First-principles data

compound, symmetry, system, theory, volume [Å³/atom], experiment
CaZrCd4Sb4, P2/m, ε_biax = -0.5% in the (001) plane, DFT-PBEsol, 26.3, -
delta-tungsten mononitride, P-6m2, -, DFT-PBEsol, 10.1, volume 10.23 Å³/atom (diffraction)
Mg2Ti3O8, P63mc, "ε_[0001] = +0.75%, uniaxial", SevenNet-l3i5 (machine-learned potential), 11.3, -
ScTaFe4, P63mc, -, PET-OMat-S (machine-learned potential), 13.6, -